Calculated properties

r²SCAN run on radium aluminum niobium oxide Ra2AlNbO6 (Fm-3m, No. 225) finished: enthalpy of formation = -3.09 eV per atom
r²SCAN+rVV10 run on MgH2F4 (Pmn2_1, No. 31) finished: calculated density = 2.64 g/cm³, energy relative to competing phases = 14 meV per atom, energy of cohesion = 4.04 eV per atom
r²SCAN+rVV10 run on intermetallic La2In (P6_3/mmc, No. 194), (10-12) facet finished: surface energy = 0.94 J/m²
HSE06 run on samarium silver sulfide Sm5AgS8 (I-4, No. 82) (remark: 4f levels left out) finished: calculated energy band gap = 2.39 eV
r²SCAN run on Ir2KSiB (I4mm, No. 107) finished: volume = 19.7 Å³/atom
optB86b-vdW run on La2GeI2 (R-3m) finished: volume = 37.0 Å³/atom [experiment: volume 37.51 Å³/atom (diffraction)]
learned potential, on a structure that it relaxed and DFT didn't run on intermetallic NdNi2Sn2 (P4/nmm, No. 129), (1 0 0) facet finished: hydrogen adatom adsorption energy E_ad predicted by an ML potential on its own relaxed structure = -0.70 eV, CH3 adsorption energy from relaxation with a machine-learned potential = 0.19 eV, hydrogen adsorption energy minus CH3 adsorption energy, relaxed and evaluated with a machine-learning interatomic potential = -0.90 eV
r²SCAN run on sodium rhenium nitride NaReN2 (P6_3/mmc, No. 194) finished: shear modulus of elasticity = 119 GPa, tensile modulus = 298 GPa
r²SCAN run on Al4CO4 (Cmc2_1, No. 36) finished: volume = 12.4 Å³/atom [experiment: volume 12.46 Å³/atom (diffraction)]
r²SCAN run on rubidium sodium palladium phosphide RbNaPd4P4 (Amm2, No. 38) finished: enthalpy of formation = -0.53 eV per atom
r²SCAN run on intermetallic Pd2Tl (Pnma, No. 62) finished: volume = 17.4 Å³/atom
r²SCAN run on intermetallic YNi4Cu (P6/mmm, No. 191) (remark: the magnetic order is undecided) finished: maximum atomic magnetic moment μ_max = 0.42 μ_B, volume magnetization μ_0M = 0.18 T, magnitude of the spin polarization at the Fermi level = 43 %, lowest energy among non-FM spin configurations, referenced to FM = 3 meV per magnetic atom
r²SCAN run on osmium platinum silicide OsPtSi (Pnma, No. 62), (0 1 0) facet finished: work function = 5.14 eV
r²SCAN run on Ti2GaC MAX phase (P63/mmc), interstitial He finished: binding energy (BE) of one additional He atom = -1.90 eV, change in cell volume induced by one extra helium atom = 4.6 Å^3, difference in total cell magnetic moment (with minus without one interstitial He atom) = 0.00 μ_B
r²SCAN run on silver rhodium chloride Ag3RhCl6 (R-3, No. 148) finished: volume = 23.0 Å³/atom
Our DFT code (r²SCAN) run on MoS2, doped with 10^19.8 cm⁻³ Nb, grown at 1100 °C with anion share 0.85 finished: log10 of the hole concentration in cm⁻³ = 19.80, acceptor binding energy = 0.0980 eV, log10 of the solid solubility limit in atoms/cm³ = 20.89, supersaturation Δμ = -0.710 eV
VASP (PBEsol with hybrid band edges) run on GaAs with 10^18.2 zinc dopant atoms per cubic centimetre, synthesized at 900 °C with the anion share set to 0.6 finished: log10 of the hole concentration in cm⁻³ = 18.16, acceptor binding energy = 0.0223 eV, base-10 logarithm of the compensating charge per cubic centimeter = 15.52, supersaturation Δμ = -0.952 eV
Our DFT code (rVV10) run on ATO-AlAsO4 with Cd substitution and a charge-balancing H⁺ finished: NH3 binding strength = 106 kJ mol⁻¹, H2O binding strength = 81.7 kJ mol⁻¹, PH3 binding strength = 77.3 kJ mol⁻¹, limiting pore aperture = 4.0 Å
Our DFT code (PBEsol) run on GaN: the GaN(10−10) surface with 2 O and 1 H added, and 1 N removed, structure 05125d finished: ΔE vs. initial structure = -0.37 eV
r²SCAN run on PaUAs4 (P21/m) finished: enthalpy of formation = -0.92 eV per atom
HSE06+D3 run on MoSI (F-43m, No. 216) finished: calculated minimum vertical gap between the valence and conduction bands = 2.08 eV, calculated density = 6.47 g/cm³, energy relative to competing phases = -42 meV per atom
r²SCAN run on titanium iron osmium silicide TiFeOsSi (F-43m, No. 216), (1 1 0) facet, non-spin-polarized finished: work function = 4.49 eV
r²SCAN run on intermetallic Ba3Al5 (P6_3/mmc, No. 194) finished: magnetic moment per atom = 0.00 μB per atom
r²SCAN run on lanthanum magnesium silicide LaMgSi (Pnma, No. 62), (1 0 0) facet finished: work function = 2.09 eV